{"formula": "CsNa2As", "sg": "Pmmn", "case": "neutral vacancy on the As sublattice (V_As), 32-atom host supercell", "xc": "DFT-HSE06", "remark": "doubtful: the moment doesn't fit the electron count, so bands are partly filled on this k-mesh", "computed largest Eg near the Fermi energy [eV]": 0.473, "computed HOMO-LUMO gap [eV]": 0.000, "net spin magnetic moment per cell [Bohr magnetons]": 0.753, "maximum site-projected spin moment [Bohr magnetons]": 0.039}
{"formula": "Ca4MgS5", "sg": "Immm", "xc": "DFT-HSE06", "computed largest Eg near the Fermi energy [eV]": 3.545, "computed HOMO-LUMO gap [eV]": 3.545}
{"formula": "Sr3Al2Hf3O12", "sg": "R3", "xc": "GW (G₀W₀@HSE06)", "computed largest Eg near the Fermi energy [eV]": 6.263, "computed HOMO-LUMO gap [eV]": 6.263}
{"formula": "lithium trivanadate", "sg": "P2_1/m", "xc": "sX-LDA", "computed largest Eg near the Fermi energy [eV]": 3.035, "computed HOMO-LUMO gap [eV]": 3.035}
{"formula": "Pb3CdS2Se2", "sg": "R3m", "case": "Cl-for-S substitution (Cl_S) (next to 3 Cd and 3 Pb), 1 of 8 replaced", "xc": "AM05", "computed largest Eg near the Fermi energy [eV]": 0.539, "computed HOMO-LUMO gap [eV]": 0.000}
{"formula": "cubic perovskite strontium titanate", "case": "Lu-for-Ti substitution (Lu_Ti), 1 of 8 replaced", "xc": "PBEsol+U", "computed largest Eg near the Fermi energy [eV]": 2.261, "computed HOMO-LUMO gap [eV]": 0.000, "measured": "undoped SrTiO3 (perovskite, Pm-3m): band gap 3.3 eV"}
{"formula": "NbW2ReSe8", "sg": "Imm2", "xc": "GFN1-xTB (tight binding)", "remark": "doubtful: it relaxed to a cell whose proportions differ from the given one's by over 8%", "computed largest Eg near the Fermi energy [eV]": 0.438, "computed HOMO-LUMO gap [eV]": 0.438}
{"formula": "BaCrSeO6", "sg": "C2", "xc": "DFT (LDA)", "remark": "doubtful", "computed largest Eg near the Fermi energy [eV]": 0.576}
{"formula": "SrAg2SnS3Se", "sg": "P1", "case": "vanadium-for-Sn substitution, 1 of 4 replaced", "xc": "PBE0-1/3", "remark": "doubtful", "computed largest Eg near the Fermi energy [eV]": 2.035}
{"formula": "K2BeO2", "sg": "P2_1/c", "xc": "DFT-HSE06", "computed largest Eg near the Fermi energy [eV]": 4.692, "computed HOMO-LUMO gap [eV]": 4.692}
{"formula": "BeCu2SnTe4", "sg": "I-4", "case": "Bi-for-Te substitution (Bi_Te), 1 of 16 replaced", "xc": "DFT-HSE06", "computed largest Eg near the Fermi energy [eV]": 0.360, "computed HOMO-LUMO gap [eV]": 0.000}
{"formula": "delafossite ScCuO2", "sg": "R-3m", "xc": "DSH", "computed largest Eg near the Fermi energy [eV]": 4.520, "computed HOMO-LUMO gap [eV]": 4.520, "measured": "optical gap 3.88 eV (3-layer polytype, powder, UV-vis absorption spectra)"}
{"formula": "ordered ZnSe0.2Te0.8", "sg": "Cm", "case": "neutral Zn-on-Te antisite defect (Zn_Te) (site 4 of 4), 30-atom host supercell", "xc": "GW (G₀W₀@r²SCAN)", "computed largest Eg near the Fermi energy [eV]": 1.059, "computed HOMO-LUMO gap [eV]": 1.059}
{"formula": "ZnV2O4", "sg": "R3m", "case": "neutral vacancy on the Zn sublattice (v_Zn) (4-fold site), 28-atom host supercell", "xc": "DFT-HSE06", "computed largest Eg near the Fermi energy [eV]": 0.513, "computed HOMO-LUMO gap [eV]": 0.513, "net spin magnetic moment per cell [Bohr magnetons]": 14, "maximum site-projected spin moment [Bohr magnetons]": 1.644}
{"formula": "zinc-blende cadmium selenide", "sg": "F-43m", "case": "Sr-for-Cd substitution (Sr_Cd), 1 of 16 replaced", "xc": "DFT-HSE06", "computed largest Eg near the Fermi energy [eV]": 1.590, "computed HOMO-LUMO gap [eV]": 1.590, "measured": "undoped CdSe (zincblende, F-43m): band gap 1.7 eV (300 K)"}
{"formula": "Ag3PSe4", "sg": "Pmn21", "xc": "DD-RSH-CAM", "computed largest Eg near the Fermi energy [eV]": 1.634, "computed HOMO-LUMO gap [eV]": 1.634}